Benchmark for Na2HPO3·5H2O (Pmn21)

### Volume
| source | value | notes |
|---|---|---|
| r²SCAN+rVV10 | 9.23 Å³/atom | calculated |
| r²SCAN+D3(BJ)-ATM | 9.275 Å³/atom | calculated |
| rVV10 | 9.533 Å³/atom | calculated |
| r²SCAN+D3(BJ) | 9.231 Å³/atom | calculated |
| PET-OMat-S+D3(BJ) (machine-learned potential) | 9.421 Å³/atom | calculated |
| r2SCAN | 9.43 Å³/atom | calculated |
| experiment | 9.40 Å³/atom | diffraction |
| experiment | 9.72 Å³/atom | diffraction |

### Formation energy
| source | value | notes |
|---|---|---|
| r²SCAN+rVV10 | -1.379 eV/atom | calculated |
| r2SCAN | -1.354 eV/atom | calculated |
| experiment | -684.2 kcal/mol for Na2HPO3(H2O)5, or -1.349 eV/atom | formation enthalpy, 298 K |
| experiment | -2897 kJ/mol for Na2HPO3(H2O)5, or -1.365 eV/atom | formation enthalpy, 298 K |